HSE06 predicts that the (110) surface of HfNbMnCo (space group F-43m) (4.3 Å film) has a theoretical VBM–CBM gap of 0.00 eV.
HSE06 gives Ga6CrLa2 (space group #225) (remark: not the ground state; doubtful: it includes the strain energy of another functional's geometry) an E_form of -0.60 eV atom⁻¹.
HSE06 gives B substituting for O (next to 1 Al and 2 W) in WAlO4 (space group Cmmm) (6.25% B) (remark: doubtful: the cell isn't fully relaxed) an electronic DOS in a window of about ±0.4 eV centered on the Fermi energy of 0.113 states/eV per atom.
r²SCAN gives the (11-20) surface of Mg3Pd (space group P63/mmc) (9.2 Å film) a surface energy per unit area of 0.94 J m-2.
LDA gives the (010) surface of VCr (space group Cmmm) (6.2 Å film) a WF of 4.76 eV.
HSE06 predicts that the (110) surface of HfZr3NbN5 (space group I4mm) (4.5 Å film) (remark: doubtful: it includes the strain energy of another functional's geometry) has a surface energy per unit area of 1.54 J m-2.
r²SCAN gives the HfScGe4(110) surface (space group #38) (d_slab = 8.0 Å) a mean distance to the closest neighbouring atom of 2.613 angstrom, a film thickness (nucleus to nucleus) of 6.939 angstrom and a smallest interatomic separation of 2.469 angstrom.
AM05 gives a Ti_In^{0} center in InAu2Ti3 (space group #123) (24-atom supercell) an electronic DOS in a window of about ±0.4 eV centered on the Fermi energy of 1.310 states/eV per atom and a maximum local spin moment of 0.001 μB.
TM predicts that In7P6As (space group #8) (remark: doubtful: it includes the strain energy of another functional's geometry) has an E_form of -0.16 eV atom⁻¹.
r²SCAN gives a Sn_In center (9-fold site) in In3PtLa (space group #107) (1 out of 15) an average nearest-neighbor distance at the doped site of 2.573 angstrom and a relative change in mean atomic volume of 0.429 %.
PBEsol predicts that a Vac_Si^{0} center in Ge7Si (space group #11) (64-atom supercell) has a theoretical gap between the highest occupied and lowest unoccupied levels of 0.000 eV.
r²SCAN gives the Al4GaAsSb4(100) surface (space group #44) (d_slab = 6.4 Å) a surface energy per unit area of 0.68 J m-2.
HSE06 gives CaTeO4 (space group #13) a theoretical maximum gap around the Fermi energy of 3.985 eV and a theoretical gap between the highest occupied and lowest unoccupied levels of 3.985 eV.
r2SCAN+SOC predicts that In4Co2La3 (space group #143) has an electronic DOS in a window of about ±0.4 eV centered on the Fermi energy of 0.803 states/eV per atom.
r²SCAN predicts that a Vac_S^{0} center in GaInS2 (space group #140) (32-atom supercell) has an average nearest-neighbor outward relaxation at the defect site of -0.255 angstrom and a largest atomic shift in the host crystal of 0.280 angstrom.
r2SCAN-L predicts that Sc5Ag4Al (space group P4/mmm) (remark: doubtful: it includes the strain energy of another functional's geometry) has an E_form of -0.27 eV atom⁻¹.
r²SCAN predicts that the InSrP(100) surface (space group #129) (d_slab = 4.3 Å) has an electron affinity (EA) of 3.25 eV.
vdW-DF-cx gives a Pt_Ge center in Hf3Ge2 (space group #127) (1 out of 12) (remark: doubtful: it includes the strain energy of another functional's geometry) a ΔE_sub of 0.09 eV.
r²SCAN predicts that the ZnAg4Au5(101) surface (space group #123) (d_slab = 11.4 Å) has a surface energy per unit area of 1.09 J m-2.
rVV10 gives MnI4 (space group #2) (remark: doubtful: the moment doesn't fit the electron count, so bands are partly filled on this k-mesh) a maximum local spin moment of 3.141 μB.
r2SCAN+D3(BJ) predicts that As substituting for Se (next to 3 Mo) in WMoS2Se2 (space group P3m1) (1 in 8) has a theoretical maximum gap around the Fermi energy of 0.808 eV and a theoretical gap between the highest occupied and lowest unoccupied levels of 0.000 eV. In experiments on WMoS2Se2 (alloy, P63/mmc), the optical gap is 1.74 eV (nanostructure, UV-Vis absorbance).
r²SCAN predicts that a Vac_In^{0} center (site 1 of 3) in In3Sc2Y2N7 (space group #160) (42-atom supercell) (remark: doubtful: the moment doesn't fit the electron count, so bands are partly filled on this k-mesh) has a theoretical maximum gap around the Fermi energy of 1.632 eV and a theoretical gap between the highest occupied and lowest unoccupied levels of 0.000 eV.
PBEsol gives ZrHfN2 (space group #187) an electronic DOS in a window of about ±0.4 eV centered on the Fermi energy of 0.250 states/eV per atom.
MEAM (force field) gives the (11-20) surface of Co5Cu (space group P-6m2) (4.9 Å film) a surface energy per unit area of 2.02 J m-2.
MACE-MPA-0+D3(BJ) (machine-learned potential) gives Sr2Ba2PBr5 (space group #71) a B_0 of 30 GPa.
N12-SX gives a film with its surfaces parallel to the (010) planes of HCdOF (thickness: approx. 11 Å, indexing: ordered cell, substitution: Cl for outermost F) an IP of 8.08 eV.
HISS gives the Sn2Pd3Sc2(11-20) surface (space group #160) (d_slab = 4.5 Å) (remark: doubtful: it includes the strain energy of another functional's geometry) a surface energy per unit area of 1.26 J m-2.
LDA gives MnMg2O3 (space group #12) a maximum local spin moment of 4.304 μB.
EAM (force field) predicts that the PdPtZrMg(110) surface (space group #216) (d_slab = 13.7 Å) has a surface energy per unit area of 1.45 J m-2.
HSE06 gives the Cd2RaP2(11-20) surface (space group #164) (d_slab = 4.4 Å) a mean distance to the closest neighbouring atom of 2.689 angstrom, a film thickness (nucleus to nucleus) of 2.261 angstrom and a smallest interatomic separation of 2.541 angstrom.
LDA predicts that PuB12 (space group #225) has a magnetic moment of 0.32 μB per atom.
r²SCAN predicts that the (010) surface of Ba2HfOS3 (space group Immm) (10.0 Å film) has an IP of 4.51 eV.